{"compound": "GaP", "method": "PET-OMAD-S (machine-learned potential)", "GH [GPa]": 45.11, "VRH Young's modulus [GPa]": 113.6, "elastic modulus C11 [GPa]": 119.0, "elastic modulus C12 [GPa]": 58.15, "elastic modulus C44 [GPa]": 58.75, "Poisson's ratio (Voigt–Reuss–Hill average)": 0.259, "observed": "shear modulus = 55.3 GPa (isotropic average of measured elastic constants), Young's modulus = 139 GPa (polycrystal, 298 K), C11 = 140 GPa, C12 = 62.5 GPa (cubic, single crystal), C44 = 71.6 GPa (zincblende), Poisson's ratio = 0.31 (single crystal)"}
{"compound": "YInO2S", "space_group": "P4mm, #99", "method": "DFT-PBEsol", "elastic modulus C33 [GPa]": 165.2, "elastic modulus C44 [GPa]": 21.33, "Poisson's ratio (Voigt–Reuss–Hill average)": 0.325, "aggregate compressional wave velocity VP [km s⁻¹]": 5.361, "transverse sound velocity vt of the polycrystalline aggregate [km s⁻¹]": 2.728, "Debye temperature from elastic constants [K]": 351.1}
{"compound": "ordered Si0.5Ge0.5", "space_group": "Fmmm, #69", "method": "DFT-r2SCAN", "distance from germanium to the furthest atom in its first coordination sphere [Å]": 2.427}
{"compound": "BaSeI", "space_group": "Immm, #71", "system": "in the unit cell of BaTeI", "method": "evGW0@PBEsol", "calculated band gap [eV]": 3.99}
{"compound": "ordered Si0.5Ge2.5N4", "space_group": "Cc, #9", "method": "DFT-r2SCAN", "remark": "doubtful", "ΔEf [eV atom⁻¹]": -0.35}
{"compound": "ScAuTe2", "space_group": "R-3m, #166", "method": "SCAN", "volume [Å^3/atom]": 32.3}
{"compound": "CrIn2SbO8", "space_group": "Cmmm, #65", "method": "r2SCAN-L", "max. atomic spin moment ms [μ_B]": 1.166}
{"compound": "Sc2SbSe", "space_group": "R3m, #160", "method": "DFT-r2SCAN", "volume [Å^3/atom]": 23.3}
{"compound": "AgCuIn2Te4", "space_group": "I-4, #82", "method": "DFT-HSE06", "calculated band gap [eV]": 0.99}
{"compound": "NaBaSF", "space_group": "P4/nmm, #129", "system": "+2.4% [001] uniaxial strain", "method": "DFT-r2SCAN", "volume [Å^3/atom]": 22.8}
{"compound": "Zr2NiGe", "space_group": "P21/m, #11", "method": "DFT-HSE06", "ΔEf [eV atom⁻¹]": -0.71}
{"compound": "LaPdGaSi", "space_group": "R3m, #160", "method": "DFT-PBEsol", "orientation-averaged ρλ product [10⁻¹⁶ Ω m²]": 15.62, "ρ0λ within the basal plane [10⁻¹⁶ Ω m²]": 13.34, "ρ × λ parallel to the c axis [10⁻¹⁶ Ω m²]": 23.77, "Poisson's ratio (Voigt–Reuss–Hill average)": 0.307, "aggregate compressional wave velocity VP [km s⁻¹]": 4.726, "transverse sound velocity vt of the polycrystalline aggregate [km s⁻¹]": 2.494}
{"compound": "D022 VNi3", "method": "DFT-r2SCAN", "ΔEf [eV atom⁻¹]": -0.22}
{"compound": "HfPt4Se9Te", "space_group": "P3m1, #156", "method": "rVV10", "lowest optical phonon frequency at Γ (imaginary shown as negative) [cm-1]": 17.14}
{"compound": "AsNS2F6", "space_group": "C2/m, #12", "method": "PET-OMat-S+D3(BJ) (machine-learned potential)", "volume [Å^3/atom]": 15.9}
{"compound": "Sr2Au", "space_group": "I4/mmm, #139", "method": "DFT-HSE06", "lowest optical phonon frequency at Γ (imaginary shown as negative) [cm-1]": 61.54}